DFT results

compound & symmetry & observed & functional & computed band-gap energy [eV] \\
\hline
SrCa3Sn4O12 & Pm & - & r2SCAN+rVV10 & 3.1 \\
Co5 Fe1 Ga2 & I4/mmm, No. 139 & - & r2SCAN+rVV10 & 0.0 \\
1T-SnSe2 & P-3m1 & band gap = 1.0 eV (1T layered hexagonal (trigonal), optical absorption) & an optimally tuned hybrid with spin-orbit coupling & 1.3 \\
Ag1 Ga1 Mg1 Te3 & P-4, No. 81 & - & HSE06+D3 & 1.6 \\